formula	symmetry	case	measured	method	result
ZnO	P6_3mc	-0.5% biaxial strain parallel to (11-20)	unstrained ZnO (hexagonal, P63mc): density 5606 kg/m³ (293 K)	HSE06	lattice parameter along the a axis 3.227 Å; c-axis length 26.21 Å; crystallographic density Dx 5.688 g/cm3; mean nearest-neighbour (NN) spacing 1.975 Å; shortest Zn–neighbor distance in the first coordination shell 1.972 Å; distance from Zn to its farthest first-shell neighbor 1.978 Å
Hg2SiS4	I-42m	-	-	r2SCAN	lattice parameter along the a axis 5.918 Å; c-axis length 9.926 Å; crystallographic density Dx 5.325 g/cm3; mean nearest-neighbour (NN) spacing 2.256 Å
MgZn2O3	I-4m2	at 15 GPa	-	r2SCAN	lattice parameter along the a axis 3.164 Å; c-axis length 12.99 Å; crystallographic density Dx 5.183 g/cm3; mean nearest-neighbour (NN) spacing 1.913 Å; shortest Zn–neighbor distance in the first coordination shell 1.923 Å; distance from Zn to its farthest first-shell neighbor 1.926 Å
Ag10InSn	C2/m	-1.5% biaxial strain in the (001) plane	-	r2SCAN	lattice parameter along the a axis 8.367 Å; b-axis length 8.352 Å; c-axis length 6.539 Å; crystallographic density Dx 10.06 g/cm3; mean nearest-neighbour (NN) spacing 2.909 Å; shortest Sn–neighbor distance in the first coordination shell 2.950 Å
Sc2Ba2O5	P4/mmm	-	-	r2SCAN	lattice parameter along the a axis 4.152 Å; c-axis length 8.229 Å; crystallographic density Dx 5.204 g/cm3; mean nearest-neighbour (NN) spacing 2.224 Å
Na2RbAs	R-3m	-	-	HSE06	lattice parameter along the a axis 5.028 Å; crystallographic density Dx 2.731 g/cm3; mean nearest-neighbour (NN) spacing 3.103 Å
Si3GeSn2	Imm2	-	-	r2SCAN	lattice parameter along the a axis 4.123 Å; b-axis length 4.132 Å; c-axis length 17.69 Å; crystallographic density Dx 4.345 g/cm3; mean nearest-neighbour (NN) spacing 2.484 Å; average distance between Ge and its 4 nearest neighbours 2.532 Å
Al2Ga2InAs5	Imm2	-	-	r2SCAN	lattice parameter along the a axis 4.069 Å; b-axis length 20.38 Å; c-axis length 5.746 Å; crystallographic density Dx 4.758 g/cm3; mean nearest-neighbour (NN) spacing 2.470 Å
MgRuPb2O6	C2/m	-	-	PBEsol	lattice parameter along the a axis 9.573 Å; b-axis length 5.549 Å; c-axis length 5.622 Å; crystallographic density Dx 8.682 g/cm3; mean nearest-neighbour (NN) spacing 2.043 Å; conventional unit-cell parameter β 125.5 degrees
B33 TiNi	Cmcm	-1.5% biaxial strain parallel to (001)	unstrained TiNi (austenite, Pm-3m): density 6.45 g/cm³	r2SCAN	lattice parameter along the a axis 2.854 Å; b-axis length 9.233 Å; c-axis length 4.046 Å; crystallographic density Dx 6.639 g/cm3; mean nearest-neighbour (NN) spacing 2.511 Å; shortest Ni–neighbor distance in the first coordination shell 2.511 Å
Ir5ZrP	P4/mmm	-	-	r2SCAN	lattice parameter along the a axis 3.955 Å; c-axis length 6.722 Å; crystallographic density Dx 17.11 g/cm3; mean nearest-neighbour (NN) spacing 2.521 Å
TaTe4	P4/mcc	-	a = 6.515, c = 6.811 Å (X-ray diffraction)	r2SCAN	lattice parameter along the a axis 6.625 Å; c-axis length 6.924 Å; crystallographic density Dx 7.555 g/cm3; mean nearest-neighbour (NN) spacing 2.892 Å
moganite (SiO2)	C2/c	-	SiO2 (hexagonal quartz-like): density 2.65 g/cm³	r2SCAN	lattice parameter along the a axis 13.79 Å; b-axis length 4.867 Å; c-axis length 8.715 Å; crystallographic density Dx 2.628 g/cm3; mean nearest-neighbour (NN) spacing 1.612 Å; conventional unit-cell parameter β 128.9 degrees
MgHfCuIn	Imm2	-	-	PBEsol	lattice parameter along the a axis 4.695 Å; b-axis length 4.697 Å; c-axis length 6.656 Å; crystallographic density Dx 8.625 g/cm3; mean nearest-neighbour (NN) spacing 2.877 Å; average distance between In and its 8 nearest neighbours 2.878 Å
half-Heusler IrNbGe	-	-	-	r2SCAN	lattice parameter along the a axis 5.988 Å; crystallographic density Dx 11.07 g/cm3; mean nearest-neighbour (NN) spacing 2.593 Å; shortest Ge–neighbor distance in the first coordination shell 2.593 Å; distance from Ge to its farthest first-shell neighbor 2.593 Å
Mo8Ta	I4/mmm	under 4.5 GPa	-	r2SCAN	lattice parameter along the a axis 9.446 Å; c-axis length 3.149 Å; crystallographic density Dx 11.21 g/cm3; mean nearest-neighbour (NN) spacing 2.704 Å; shortest Ta–neighbor distance in the first coordination shell 2.751 Å; distance from Ta to its farthest first-shell neighbor 2.751 Å
AgI	Fm-3m	-	AgI (phase not stated): density 5.69 g/cm³ (298 K)	r2SCAN	lattice parameter along the a axis 6.126 Å; crystallographic density Dx 6.783 g/cm3; mean nearest-neighbour (NN) spacing 3.063 Å; average distance between I and its 6 nearest neighbours 3.063 Å
NbSi2	Cmcm	+1.2% biaxial strain parallel to (001)	unstrained NbSi2 (CrSi2 type, P6222): density 5.65 g/cm³ (from lattice parameters)	r2SCAN	lattice parameter along the a axis 3.584 Å; b-axis length 14.43 Å; c-axis length 3.543 Å; crystallographic density Dx 5.403 g/cm3; mean nearest-neighbour (NN) spacing 2.524 Å; shortest Nb–neighbor distance in the first coordination shell 2.640 Å
rocksalt PbTe	Fm-3m	-	a = 6.454 Å (300 K), density 8.16 g/cm³ (300 K)	HSE06	lattice parameter along the a axis 6.516 Å; crystallographic density Dx 8.036 g/cm3; mean nearest-neighbour (NN) spacing 3.258 Å; average distance between Pb and its 6 nearest neighbours 3.258 Å
B5N2P2As	I-4m2	under 7.5 GPa	-	r2SCAN	lattice parameter along the a axis 2.972 Å; c-axis length 21.09 Å; crystallographic density Dx 3.903 g/cm3; mean nearest-neighbour (NN) spacing 1.782 Å; shortest B–neighbor distance in the first coordination shell 1.703 Å; distance from B to its farthest first-shell neighbor 1.892 Å
Hg8SeTe7	P-42m	-	-	PBEsol	lattice parameter along the a axis 6.465 Å; c-axis length 12.92 Å; crystallographic density Dx 7.923 g/cm3; mean nearest-neighbour (NN) spacing 2.774 Å
CoNiO2	R-3m	-	-	r2SCAN	lattice parameter along the a axis 2.790 Å; c-axis length 16.75 Å; crystallographic density Dx 6.598 g/cm3; mean nearest-neighbour (NN) spacing 1.829 Å; shortest O–neighbor distance in the first coordination shell 1.810 Å; distance from O to its farthest first-shell neighbor 1.887 Å
ZnHf2	I4/mmm	-	a = 3.25, c = 11.21 Å (MoSi2 type)	r2SCAN	lattice parameter along the a axis 3.233 Å; c-axis length 11.20 Å; crystallographic density Dx 11.97 g/cm3; mean nearest-neighbour (NN) spacing 2.894 Å
HgCu2SiSe2Te2	Fmm2	-	-	r2SCAN	lattice parameter along the a axis 8.436 Å; b-axis length 8.490 Å; c-axis length 11.29 Å; crystallographic density Dx 6.314 g/cm3; mean nearest-neighbour (NN) spacing 2.460 Å
Cs2HgGeSe4	I-4	-	-	HSE06	lattice parameter along the a axis 7.916 Å; c-axis length 8.986 Å; crystallographic density Dx 5.042 g/cm3; mean nearest-neighbour (NN) spacing 2.737 Å
t-NbLaO4	-	-1.5% uniaxial deformation along [001]	unstrained NbLaO4 (monoclinic, C2/c): density 5.906 g/cm³ (powder, X-ray density, XRD unit cell)	r2SCAN	lattice parameter along the a axis 5.425 Å; c-axis length 11.45 Å; crystallographic density Dx 5.830 g/cm3; mean nearest-neighbour (NN) spacing 1.972 Å; shortest O–neighbor distance in the first coordination shell 1.867 Å; distance from O to its farthest first-shell neighbor 1.867 Å
cubic CsO4Cl	-	-	a = 7.97 Å (cubic, high-temperature phase, above 220 C); CsO4Cl (H0_2, Pnma): density 3.327 g/cm³	HSE06	lattice parameter along the a axis 7.994 Å; crystallographic density Dx 3.021 g/cm3; mean nearest-neighbour (NN) spacing 1.758 Å
Ag3Pd2Mg3	P-62m	-	-	r2SCAN	lattice parameter along the a axis 7.294 Å; c-axis length 2.977 Å; crystallographic density Dx 7.378 g/cm3; mean nearest-neighbour (NN) spacing 2.750 Å
MgZr2Rh	P4mm	+1% uniaxial strain along [110]	-	r2SCAN	lattice parameter along the a axis 3.265 Å; c-axis length 7.408 Å; crystallographic density Dx 6.513 g/cm3; mean nearest-neighbour (NN) spacing 2.842 Å; shortest Zr–neighbor distance in the first coordination shell 2.740 Å; distance from Zr to its farthest first-shell neighbor 3.815 Å
CrB-type ScSi	Cmcm	-1% uniaxial strain along [010]	ScSi (Cmcm): a = 3.988, b = 9.882, c = 3.659 Å (powder, experimental cell quoted from ICSD 42946, on the paper's own axes); unstrained ScSi (CrB type, Cmcm): density 3.36 g/cm³	r2SCAN	lattice parameter along the a axis 4.003 Å; b-axis length 9.795 Å; c-axis length 3.663 Å; crystallographic density Dx 3.378 g/cm3; mean nearest-neighbour (NN) spacing 2.585 Å; shortest Sc–neighbor distance in the first coordination shell 2.747 Å
Ag3TiF7	Cm	-	-	r2SCAN	lattice parameter along the a axis 7.610 Å; b-axis length 7.376 Å; c-axis length 6.113 Å; crystallographic density Dx 5.632 g/cm3; mean nearest-neighbour (NN) spacing 2.051 Å; conventional unit-cell parameter β 119.9 degrees
Rh4Cr	I4/m	-	-	r2SCAN	lattice parameter along the a axis 5.987 Å; c-axis length 3.805 Å; crystallographic density Dx 11.29 g/cm3; mean nearest-neighbour (NN) spacing 2.668 Å; shortest Cr–neighbor distance in the first coordination shell 2.668 Å; distance from Cr to its farthest first-shell neighbor 2.685 Å